At the DFT (r2SCAN) level, CaBiF6 (R-3) shows a total magnetic moment per atom of 0.0 Bohr magnetons per atom.
At the DFT (r2SCAN) level, ordered LaGe0.5Si0.5 (C2/m) shows a total magnetic moment per atom of 0.0 Bohr magnetons per atom.
According to r2SCAN+rVV10, La6CAs2 (P21/c) has a total magnetic moment per atom of 0.0 Bohr magnetons per atom.
At the PBE0 level, hcp Dy (remark: 4f moments left out) shows a total magnetic moment per atom of 0.7 Bohr magnetons per atom. In experiments on it, the saturation moment per atom is 10.33 μB (low-temperature saturation magnetization).
According to DFT (r2SCAN), La4SnSb (C2/c) has a total magnetic moment per atom of 0.0 Bohr magnetons per atom.
At the DFT (r2SCAN) level, AuPuF6 (P-1) shows a total magnetic moment per atom of 0.0 Bohr magnetons per atom.
According to r2SCAN0, Cu3Au-type HfRh3 has a total magnetic moment per atom of 0.0 Bohr magnetons per atom.
According to DFT (r2SCAN), Sr2MgIrO6 (I4/m) has a total magnetic moment per atom of 0.0 Bohr magnetons per atom.